Q: What does r²SCAN give for a (10-11) slab of Ti<sub>6</sub>Ru<sub>6</sub>OsAl (space group No. 166)?
A: The E<sub>surf</sub> is 3.05 J/m^2.

Task: estimate the r²SCAN result for CsNa<sub>3</sub>C<sub>24</sub> (space group No. 187).
Answer: density ρ 2.08 g cm⁻³, formation energy ΔE<sub>cp</sub> relative to the most competing phases 43 meV atom⁻¹, cohesive energy of the solid 6.65 eV/atom and electronic density of states at the Fermi level N(E<sub>F</sub>) 0.18 per eV per atom

Q: What does HSE06 give for Cu<sub>4</sub>CdZnGe<sub>2</sub>O<sub>8</sub> (space group No. 3)?
A: The calculated smallest direct band-gap energy E<sub>g</sub>,dir is 2.03 eV and the calculated SOC-corrected band gap is 1.87 eV.

Task: estimate the r2SCAN+rVV10 result for Pb<sub>3</sub>SnTe<sub>4</sub> (space group No. 221).
Answer: surface V_Te formation energy 1.59 eV

Task: estimate the r2SCAN+rVV10 result for Mg<sub>3</sub>HgSe<sub>4</sub> (space group No. 121).
Answer: density ρ 4.59 g cm⁻³, formation energy ΔE<sub>cp</sub> relative to the most competing phases 27 meV atom⁻¹ and cohesive energy of the solid 3.26 eV/atom

Task: estimate the r2SCAN+rVV10 result for Ni2Cu2Zn3Ge (space group P4/mmm).
Answer: magnetic moment per atom 0.00 μ_B/atom

Task: estimate the r2SCAN+rVV10 result for a (032) slab of MgCd<sub>2</sub>BeS<sub>4</sub> (space group No. 7) (remark: perhaps lowered by a distortion).
Answer: E<sub>surf</sub> 0.64 J/m^2

Task: estimate the r²SCAN result for monoclinic Ca2RuCl6 (space group C2/m).
Answer: density ρ 2.82 g cm⁻³, formation energy ΔE<sub>cp</sub> relative to the most competing phases 86 meV atom⁻¹ and cohesive energy of the solid 4.00 eV/atom

Task: estimate the HSE06 result for CuBS<sub>2</sub> (space group No. 33).
Answer: calculated VBM–CBM gap 3.30 eV
In experiments on CuBS2 (I-42d), the band gap is 3.61 eV (powder, UV-Vis diffuse reflectance).

Task: estimate the PBEsol result for ZnTa<sub>3</sub>S<sub>6</sub> (space group No. 11).
Answer: formation energy from the elements -0.99 eV/atom

Q: What does r²SCAN give for a (10-10) slab of Sc<sub>2</sub>TeO<sub>6</sub> (space group No. 150)?
A: The E<sub>surf</sub> is 1.50 J/m^2.

Task: estimate the r2SCAN+rVV10 result for (As<sub>4</sub>S<sub>6</sub>)(S<sub>8</sub>)<sub>3</sub> (space group No. 146).
Answer: cell volume per atom 27.7 Å3/atom

Task: estimate the r2SCAN+rVV10 result for Ge<sub>7</sub>As (space group No. 164).
Answer: bulk modulus B 67 GPa

Task: estimate the HSE06 result for Cd23PtSe24 (space group C2/m) (no spin).
Answer: density ρ 6.83 g cm⁻³

Task: estimate the r2SCAN+U+rVV10 result for HgTiO<sub>3</sub> (space group No. 148).
Answer: bulk modulus B 157 GPa

Q: What does r²SCAN give for MnTi2O5 (space group Pbam)?
A: The formation energy from the elements is -2.92 eV/atom.

Q: What does HSE06 give for MgZn3O4 (space group Cm)?
A: The cell volume per atom is 11.9 Å3/atom.

Task: estimate the r²SCAN result for NaCl-type ErAs.
Answer: bulk modulus B 86 GPa

Task: estimate the r²SCAN result for ScCuSn (space group No. 186).
Answer: bulk modulus B 93 GPa

Task: estimate the r²SCAN result for TiSi2N4 (space group P63/mmc).
Answer: shear modulus μ 73 GPa and Young's modulus E 177 GPa

Q: What does r2SCAN+rVV10 give for K<sub>6</sub>Li<sub>3</sub>Al<sub>3</sub>Sb<sub>2</sub>As<sub>4</sub> (space group No. 21)?
A: The formation energy from the elements is -0.70 eV/atom.

Task: estimate the r²SCAN result for Pt<sub>2</sub>GaGe (space group No. 4).
Answer: magnetic moment per atom 0.00 μ_B/atom

Q: What does HSE06 give for La8Pd9Se12 (space group I-42d)?
A: The calculated SOC-corrected band gap is 1.93 eV.

Task: estimate the r2SCAN+rVV10 result for a (10-1) slab of Rb<sub>2</sub>GdLuO<sub>4</sub> (space group No. 10).
Answer: E<sub>surf</sub> 0.73 J/m^2

Q: What does r2SCAN+rVV10 give for Rb3Ca2Cl7 (space group I4/mmm)?
A: The shear modulus μ is 12 GPa and the Young's modulus E is 30 GPa.

Task: estimate the spin-polarised G0W0@r2SCAN (with r2SCAN+U's spin-orbit coupling added) result for Mg3VS4 (space group Cmmm) (start: r²SCAN).
Answer: G0W0 quasiparticle band gap including spin-orbit coupling (r2SCAN starting point) 2.51 eV, conduction band edge spin splitting (r2SCAN+G0W0 with SOC) 0.00 eV and r2SCAN+G0W0+SOC separation between the conduction band edge and the lowest unoccupied d state 0.29 eV

Q: What does r²SCAN give for TbNiGe (space group No. 62) (remark: 4f moments left out)?
A: The magnetic moment per atom is 0.00 μ_B/atom.

Task: estimate the r2SCAN+U result for CdNiIn<sub>6</sub>V<sub>8</sub>O<sub>32</sub> (space group No. 10).
Answer: density ρ 4.65 g cm⁻³ and formation energy ΔE<sub>cp</sub> relative to the most competing phases 41 meV atom⁻¹

Q: What does HSEsol give for Ag15Mg8GaSi8Se32 (space group P-4)?
A: The magnetic moment per atom is 0.00 μ_B/atom.

Task: estimate the HSE06+D3 result for Zn9O8(OH)F (space group Cm).
Answer: magnetic moment per atom 0.00 μ_B/atom

Task: estimate the r²SCAN result for Mo<sub>3</sub>Au<sub>2</sub>Si<sub>6</sub> (space group No. 139).
Answer: cell volume per atom 14.3 Å3/atom

Q: What does r²SCAN give for a (10-14) slab of Ta<sub>2</sub>MnCo<sub>3</sub> (space group No. 166)?
A: The E<sub>surf</sub> is 2.70 J/m^2.